Calculated properties

zinc blende GaN by DFT-PBEsol -> volume 11.4 Å³ per atom; vs lab value: GaN (P63mc): volume = 11.52 Å³/atom (diffraction)
WSnS₄ (space group Imma) by DFT-PBEsol -> lattice constant a 6.650 Å, lattice constant b 7.557 Å, lattice constant c 10.66 Å, density 5.342 g/cm³, mean distance to the nearest neighbour 2.425 Å, shortest distance from S to its first shell of neighbours 2.364 Å
Sn₂NBr, 2D form, +1.6% in-plane uniaxial strain perpendicular to the shortest lattice vector by DFT-PBE -> calculated band gap 0.70 eV
LiAgCl₂ (space group R3̄m) by DFT-PBEsol -> elastic constant C11 29.03 GPa, elastic constant C12 10.55 GPa, elastic constant C13 17.73 GPa, elastic constant C33 126.2 GPa, elastic constant C44 -1.56 GPa
CdMgV4O8 (space group F-43m) by DFT (LDA) -> density 5.439 g/cm³, mean distance to the nearest neighbour 1.951 Å, lattice constant a 8.302 Å, mean distance from the Mg site to its 4 nearest neighbours 1.863 Å
Li₃Ca₃CdPb (space group R3̄m) by MACE-MPA-0 (machine-learned potential) -> volume 28.0 Å³ per atom
BaGd₂B₁₈ (space group P4/mmm) by PBE+U -> lattice constant a 4.157 Å, lattice constant c 12.48 Å
CdZnTe₂ (space group P3m1), (0001) biaxial strain, ε = -1.6% by PET-OMat-S (machine-learned potential) -> lowest optical phonon at the zone centre (negative if imaginary) 34.85 cm⁻¹
KNbH₃ (space group Pm3̄m), (111) biaxial strain, ε = -2% by PET-OMAD-S (machine-learned potential) -> energy relative to the unstrained cell 2.082 meV/atom, mean in-plane stress, positive in tension -1.605 GPa
RbAsF₆ (space group R3̄) by r²SCAN+rVV10+SOC -> volume 14.3 Å³ per atom
Ti4Ni4GeSi3 (space group Pm), at 16 GPa by DFT-PBE -> density of states within about 0.4 eV of the Fermi level 0.469 states/eV per atom
Sc2AlGaO6 (space group R3), +3.6% biaxial strain in the (0001) plane by DFT-PBEsol -> hole mass (harmonic mean over directions) 0.910 m_e